C6H10N22O4 [P-1] / rVV10 (remark: without LO-TO splitting) / ω$_{max}$(Γ) 3459 cm⁻¹; vs experimental value: highest zone-centre phonon 3417 cm⁻¹ (infrared)
ordered Ta$_{0.5}$Nb$_{0.5}$Pd$_{3}$ [P$\bar{6}$m2, #187], +2% biaxial strain in (11$\bar{2}$0), no Poisson relaxation / DFT-r2SCAN / average nearest-neighbour interatomic distance 2.743 Å / shortest Pd–neighbor distance in the first coordination shell 2.730 Å / longest center-to-vertex distance in the Pd coordination polyhedron 2.875 Å
Mn$_{2}$Fe$_{3}$Al$_{4}$ [P$\bar{3}$m1, #164], at 8 GPa / DFT-r2SCAN / density of states within about 0.2 eV of the Fermi energy 0.446 states/eV per atom / spin polarisation of the electronic states near the Fermi level -14.36 % / largest local magnetic moment (spin contribution) 3.068 μB
Sr$_{3}$PtAl$_{2}$InGe$_{2}$ [Amm2, #38] / DFT-r2SCAN / volume per atom 23.7 Å3/atom
SrCu2PF8 [P-1] / DFT-r2SCAN / crystal density 3.872 g/cm³ / average nearest-neighbour interatomic distance 1.967 Å / length of lattice vector a 4.954 Å / lattice constant b 4.988 Å / c-axis length 6.991 Å / average P-site bond length (8 nearest neighbors) 2.314 Å
Hg3Zn2Se2Te3 [Imm2] / Stillinger-Weber (force field) / bulk modulus K 49 GPa
HfGeN$_{2}$O [I4mm, #107] / SevenNet-0+D3(BJ) (machine-learned potential) / C44 17.89 GPa / ν$_{VRH}$ 0.382
Ba$_{3}$Al$_{2}$In$_{4}$ [C2/m, #12] / DFT-r2SCAN / frequency of the lowest Γ-point optical mode (negative values denote imaginary frequencies) 39.27 cm⁻¹
PbLaN [P4/nmm, #129] / DFT-HSE06 / theoretical band-gap energy 0.00 eV
Tl$_{2}$PbF$_{2}$I$_{4}$ [I4/mmm, #139] / DFT-r2SCAN (remark: doubtful) / hole conductivity effective mass (directional harmonic mean) 0.945 mₑ
C$_{2}$H$_{3}$P [Cmc2$_{1}$, #36], at 4.5 GPa / HSE06+D3 / relative volume change -29.16 %
BiMn$_{2}$F$_{9}$ [P$\bar{3}$m1, #164] / DFT-r2SCAN / theoretical band-gap energy 0.00 eV